First-principles data

At the PBEsol+DMFT at 600 K level, Sr4Ni2O7 in P21/c shows a share of the density of states projected onto magnetic ions at the poorer edge of that gap of 62 %.

At the r2SCAN level, LiGeBO3 in Cc shows a magnetic moment per atom of 0.0 μB per atom.

According to r2SCAN+rVV10, ScFeSe3 in P-1 has a formation energy with respect to competing phases of 34 meV atom⁻¹.

At the r2SCAN+U level, FeLiP2O7 in P1 shows an average volume per atom of 11 Å^3/atom. Experimentally, FeLiP2O7 (P21) has a volume of 11.51 Å³/atom (diffraction).

According to r2SCAN+U, Ni2MgCuO4 in C2/m has an average volume per atom of 9 Å^3/atom.

According to r2SCAN, LiAlC2N4 in Pbcn has a ΔH_f of -0.7 eV atom⁻¹.

According to r2SCAN+rVV10, Cs4CuGaPo4 in I222 has an average volume per atom of 44 Å^3/atom.

According to r2SCAN, Ca3CTe in P-1 has a density of 2.83 g/cm³, a formation energy with respect to competing phases of 67 meV atom⁻¹, a cohesive energy (E_coh) of 4.02 eV atom⁻¹ and a DOS(E_F) of 0.39 per eV per atom.

According to HSE06, Rb2KNaTc2O3(PO4)2 in R3 has a computed electronic band gap of 3.0 eV.

At the HSE06 level, InLaO3 in P63/mmc shows an average volume per atom of 16 Å^3/atom. Measurements on InLaO3 (Pnma) find a volume of 13.97 Å³/atom (295 K, diffraction).

At the r2SCAN level, Mn8Si in R-3 shows an average volume per atom of 14 Å^3/atom.

According to r2SCAN, YZnGaO4 in Pnma has a density of 5.40 g/cm³, a formation energy with respect to competing phases of 59 meV atom⁻¹ and a cohesive energy (E_coh) of 5.40 eV atom⁻¹.

According to r2SCAN+rVV10, Fe2SiO3Se in P21/c has a maximum local magnetic moment of 3.27 μ_B, a saturation magnetisation μ_0M_s of 0.00 T and an energy of the lowest non-ferromagnetic order relative to the ferromagnetic state of -176 meV per magnetic atom.

According to rev-vdW-DF2, (CH3Cl)2(Cl2) in P-1 has an average volume per atom of 15 Å^3/atom.

According to PBEsol, VCo2Ni6Si2 in Immm has an average volume per atom of 11 Å^3/atom.

According to PBEsol+DMFT at 600 K with U = 6.3 eV, J = 0.84 eV and a fixed double counting, ZnNi7Co4 in P4/mmm (u: 6.3, j: 0.84, double counting: fixed, kelvin: 600) has a magnetic-ion contribution to the states at the poorer edge of the DMFT gap (0 if there is no gap or a wide band sets it) of 0.00 %.

At the r2SCAN level, VThO4 in I41/amd shows a ΔH_f of -3.4 eV atom⁻¹.

At the r2SCAN+rVV10 level, the (011) surface of Cu(SO2)4(AsF6)2 in P21/c shows a surface energy of 0.1 J/m^2.

According to r2SCAN, Tc4Al6La6Sr9O35 in Immm has a modulus of rigidity (G) of 96 GPa and an E-modulus of 242 GPa.

At the r2SCAN+DMFT at 600 K with a fixed double counting level, Mn2Te3 in P-31c (double counting: fixed, kelvin: 600) shows a magnetic-ion contribution to the states at the poorer edge of the DMFT gap (0 if there is no gap or a wide band sets it) of 0.00 %.

At the r2SCAN+rVV10 level, MnTlCs2Cl6 in P4/mmm shows an incompressibility of 31 GPa.

At the r2SCAN level, Ti4GaN3 in P63/mmc shows a modulus of rigidity (G) of 158 GPa and an E-modulus of 381 GPa.

At the r2SCAN+U level, Ni2Gd2O5 in Pbam shows a density of 8.09 g/cm³.

According to derived from r2SCAN and from AFQMC on cohesion (with the RPA's size correction), MgTiB2O6 in R-3 has a volumetric cohesive energy E_coh/V from auxiliary-field QMC of 0.703 eV/Å³.